compound  space group  case  functional  remark  result  experiment
CuAu₂  Cmcm, No. 63  -  r2SCAN  -  E_form -0.03 eV per atom  -
PtCePO  P4/nmm, No. 129  -  mBEEF  doubtful: it includes the strain energy of another functional's geometry  E_form -2.00 eV per atom  -
AlTi₂BaO₆  Cm, No. 8  uniaxial strain ε = +2% along [001]  TM  -  magnetization M 0.10 μ_B/atom  -
Cd₄MgSSe₄  R3m, No. 160  -  vdW-DF-C09  -  directionally averaged hole effective mass (harmonic mean) 0.265 m0  -
GaCa  Pnma, No. 62  -  PBEsol  -  E_form -0.47 eV per atom  -
Rh5InAl4  P4/mmm  -  r2SCAN-L  -  theoretical band-gap energy 0.00 eV  -
Ni₇LuCa₂P₃  I4̄m2, No. 119  -  r2SCAN  -  volume 14.5 Å^3/atom  -
BaCrS2  P4/nmm  -  r2SCAN  -  density of states within about 0.2 eV of the Fermi energy 0.147 states/eV per atom; spin polarization P close to the Fermi level 100 %; maximum site-projected spin moment 3.673 μ_B  -
Bi₈Te₃  R3̄m, No. 166  -  MACE-MPA-0 (machine-learned potential)  -  E_form -0.13 eV per atom  -
C₁₄H₄S₁₂  P1̄, No. 2  2 GPa  r2SCAN+D3(BJ)  -  volume 13.6 Å^3/atom  C14H4S12 (P-1) at ambient pressure: volume 15.67 Å³/atom (292 K, diffraction)
Mn₆Zr₂B  Fm3̄m, No. 225  magnetic ordering: UUD  r2SCAN  doubtful: it includes the strain energy of another functional's geometry  energy relative to the ferromagnetically initialized state 317.3 meV per Mn atom  -
Hg₅MgS₆  C222, No. 21  -  HSE06  -  average electron effective mass 0.10 m0  -